According to r2SCAN, LaPd2Ga3 (P6/mmm) has a volume of 18 Å³/atom. In experiments on it, the volume is 18.29 Å³/atom (diffraction).